| Compound | Symmetry | System | Functional | Computed energy band gap [eV] | experiment |
|---|---|---|---|---|---|
| BaGd2Se3 | P-3m1 | on the lattice of BaLa2Se3 | r2SCAN | 0.00 | - |
| moganite (SiO<sub>2</sub>) | - | (010) plane strained biaxially by +1.6% | HSE06 | 7.66 | unstrained SiO2 (quartz, P3121): band gap 9.0 eV (approximate) |
| Ir<sub>8</sub>Si | No. 139 | - | HSEsol | 0.00 | - |
| Ba<sub>3</sub>Sn<sub>5</sub> | No. 63 | +3% biaxial (001) strain at constant perpendicular cell length | PBEsol+D3 | 0.00 | - |
| Pb<sub>2</sub>HfS<sub>4</sub> | No. 55 | - | r2SCAN | 1.64 | - |
| Na<sub>2</sub>MnF<sub>6</sub> | No. 162 | - | SOGGA11-X | 7.86 | - |
| Ti<sub>6</sub>RhPd | No. 200 | - | HSE06 | 0.00 | - |
| Pd<sub>2</sub>Ni | No. 139 | magnetic ordering: ferromagnetic | HSE03 | 0.00 | - |
| InAl<sub>4</sub>N<sub>2</sub>As<sub>3</sub> | No. 119 | - | HSE06 | 0.00 | - |
| Hf<sub>2</sub>TiTe<sub>6</sub> | No. 12 | +2% biaxial (100) strain at constant perpendicular cell length | SOGGA | 0.00 | - |
| Na<sub>2</sub>AgTlF<sub>6</sub> | No. 146 | pressurized to 5 GPa | r2SCAN | 1.09 | - |
| wolframite-type MgWO<sub>4</sub> | - | (001) plane strained biaxially by -0.5% | GW (G0W0@r2SCAN) | 5.36 | unstrained MgWO4 (wolframite, monoclinic, P2/c): band gap 4.06 eV |
| Be2Cd3SSe4 | I-4m2 | +3% biaxial strain in the (001) plane | PBEsol+D3(BJ) | 0.96 | - |
| C<sub>2</sub>H<sub>4</sub>S<sub>2</sub> | No. 33 | pressurized to 3 GPa | HISS | 3.22 | - |
| Ca2MnSe3 | Cmcm | no spin | HSE12s | 0.00 | - |
| Ga<sub>3</sub>N<sub>2</sub>As | No. 146 | pressurized to 1.5 GPa | r2SCAN | 0.00 | - |